Simulation summary

When NaAgCu2O4 [#12] is calculated with r²SCAN+rVV10, the density is 5.88 g/cm³, the energy above competing phases is 17 meV/atom and the cohesive energy is 3.85 eV/atom.
When GdHfTa3C5 [R3m] is calculated with r²SCAN, the net magnetic moment is 0.00 μB per atom.
We ran r²SCAN+U+rVV10 on BaCrO3 [#9] and found that its density is 5.77 g/cm³.
We ran r²SCAN on NiPdF6 [#148] and found that its formation energy is -1.79 eV per atom.
When LiOsMoO6 [#102] is calculated with r²SCAN+U, the density is 6.63 g/cm³ and the energy above competing phases is 47 meV/atom.
We ran HSE06 on hafnium(IV) oxide [#137] and found that its calculated band gap is 6.34 eV. When HfO2 (P21/c) is measured, the band gap is 5.9 eV.
We ran r²SCAN+rVV10 on RbAg2NbS4 [#5] and found that its density is 3.93 g/cm³, its energy above competing phases is 55 meV/atom and its cohesive energy is 4.10 eV/atom.
When hafnium(IV) sulfide [#194] is calculated with HSE06+D3, the calculated band gap is 0.55 eV. In experiments on HfS2 (P-3m1), the band gap is 1.96 eV (n-type).
We ran r²SCAN on MgNi2H3 [Cmce] and found that its net magnetic moment is 0.00 μB per atom.
When C15 ZrZn2 is calculated with PBE, the volume is 16.9 Å³ per atom. In the lab, it shows a volume of 16.86 Å³/atom (diffraction).
When NaSr2LaTe4 [Cmmm] is calculated with r²SCAN, the density is 4.78 g/cm³, the energy above competing phases is 32 meV/atom and the cohesive energy is 4.03 eV/atom.
We ran PBE on Ag2Sr9As2S7 [#166] and found that its density is 4.18 g/cm³, its energy above competing phases is 20 meV/atom, its cohesive energy is 4.08 eV/atom and its states at Fermi level is 0.02 per eV per atom.
We ran vdW-DF-cx on CuZnTaSe4 [#23] and found that its calculated least direct gap is 1.87 eV.
When KHTeO4 [#15] is calculated with r²SCAN, the bulk modulus is 58 GPa.
When Ag2CuNbSe4 [#23] is calculated with r²SCAN, the volume is 24.6 Å³ per atom.
We ran r²SCAN+U on FeVF8 [#12] and found that its largest atomic moment is 4.08 μB, its magnetisation is 0.00 T and its lead of parallel spins over the best other order is -94 meV per magnetic atom.
We ran r²SCAN on Mn2Fe2GeP [#174] and found that its density is 7.42 g/cm³, its cohesive energy is 4.21 eV/atom and its states at Fermi level is 0.31 per eV per atom.
We ran r²SCAN on KNaC2 [Pnma] and found that its net magnetic moment is 0.00 μB per atom.
When Na3N [Fm-3m] is calculated with r²SCAN, the formation energy is 0.37 eV per atom.
When spinel HgAl2S4 is calculated with r²SCAN, the density is 4.63 g/cm³, the energy above competing phases is 19 meV/atom and the cohesive energy is 3.75 eV/atom. In experiments on it, the density is 4.68 g/cm³ (spinel, metastable high-pressure phase, X-ray density).
When PbLu2O4 [Pnma] is calculated with r²SCAN, the electronic permittivity by r2SCAN is 5.20.
When Li3Fe2Si2O8 [#1] is calculated with r²SCAN+U, the density is 3.20 g/cm³ and the energy above competing phases is 68 meV/atom.
When Rb2CuScCl6 [#225] is calculated with r²SCAN+rVV10, the volume is 24.7 Å³ per atom.
We ran r²SCAN+rVV10 on Sn3S13 [#11] and found that its volume is 24.7 Å³ per atom.